First-principles data

Q: What does DFT-r2SCAN give for In2 Mg1 Pd4 Si1 (P4/mmm, no. 123)?
A: The volume per atom is 15.9 Å^3/atom.

Q: What does DFT-r2SCAN give for Cs2PdF5 (P4/mmm)?
A: The volume per atom is 22.0 Å^3/atom.

Q: What does DFT-r2SCAN give for P1 Rh1 Zr1 (F-43m, no. 216)?
A: The volume per atom is 17.6 Å^3/atom.

Q: What does DFT-r2SCAN give for Ca2Hg (Pnma)?
A: The volume per atom is 31.2 Å^3/atom.

Q: What does BEEF-vdW give for Br3 In1 Pb1 (R-3, no. 148)?
A: The volume per atom is 42.0 Å^3/atom.

Task: estimate the DFT-r2SCAN result for LaBN (Cmcm).
Answer: volume per atom 14.3 Å^3/atom

Q: What does r2SCAN+rVV10 give for D022-TiGa3 (I4/mmm, no. 139)?
A: The volume per atom is 15.3 Å^3/atom.
In experiments on it, the volume is 15.67 Å³/atom (diffraction).

Task: estimate the r2SCAN+rVV10 result for Pt1 S1 Se1 (R3m, no. 160).
Answer: volume per atom 21.2 Å^3/atom

Task: estimate the r2SCAN+rVV10 result for CsAsO2 (Pbcm).
Answer: volume per atom 21.4 Å^3/atom

Q: What does DFT-PBEsol give for Al1 Ni1 Zr1 (P-62m, no. 189)?
A: The volume per atom is 15.6 Å^3/atom.

Q: What does r2SCAN+rVV10 give for Li4 Si3 Zn1 (P3m1, no. 156)?
A: The volume per atom is 15.2 Å^3/atom.

Q: What does DFT-r2SCAN give for TcSeS (F-43m)?
A: The volume per atom is 19.0 Å^3/atom.

Task: estimate the DFT-r2SCAN result for Au1 Ni1 Sr4 (P2_1/m, no. 11).
Answer: volume per atom 38.0 Å^3/atom

Q: What does r2SCAN+D4 give for Br2 N1 Nb1 (Imm2, no. 44)?
A: The volume per atom is 24.6 Å^3/atom.

Task: estimate the DFT-PBEsol result for CuSe2 (R-3m).
Answer: volume per atom 20.1 Å^3/atom
As measured, CuSe2 (Pnnm) has a volume of 19.43 Å³/atom (diffraction).

Q: What does DFT-r2SCAN give for As4 Ca1 Zn1 (I4_1/a, no. 88)?
A: The volume per atom is 24.5 Å^3/atom.